Calculated properties

r²SCAN+SOC predicts that NbTi₅C₆ (niobium titanium carbide) [P3̄m1, #164] has an average volume per atom of 10 A^3/atom.
SevenNet-0 (machine-learned potential) predicts that LiTa₃O₈ (lithium tantalum oxide) [Cm, #8] has an average volume per atom of 14 A^3/atom. As measured, LiTa3O8 (C2/c) has a volume of 11.41 Å³/atom (diffraction).
LDA gives intermetallic V₅Pd [Cmmm, #65] (-2.25% uniaxial strain along [001]) an average volume per atom of 13 A^3/atom.
r2SCAN predicts that intermetallic Sr₅CaAg₄Zn₂ [C2/m, #12] has an average volume per atom of 29 A^3/atom.
WC gives MgCd3Te4 [Pmm2] an average volume per atom of 35 A^3/atom.
SevenNet-0 (machine-learned potential) gives intermetallic Nb₂IrRh [P4/mmm, #123] an average volume per atom of 16 A^3/atom.
SevenNet-0+D3(BJ) (machine-learned potential) gives BiSbTe₃ [Pmn2₁, #31] an average volume per atom of 32 A^3/atom.
r2SCAN predicts that intermetallic ReAlPb [I4mm, #107] has an average volume per atom of 18 A^3/atom.
PBEsol predicts that Cs₂TaOBr₅ [I4mm, #107] has an average volume per atom of 33 A^3/atom.
PBEsol predicts that HgZn₄S₂Se₃ [R3m, #160] has an average volume per atom of 22 A^3/atom.
PET-MAD-S 1.6 (machine-learned potential) predicts that In3NAs2 [P3m1] (+2% biaxial strain in the (10-10) plane) has an average volume per atom of 24 A^3/atom.
PET-MAD-S 1.6+D3(BJ) (machine-learned potential) predicts that CsClF₆ [R3̄m, #166] (-2% uniaxial strain along [11-20]) has an average volume per atom of 17 A^3/atom.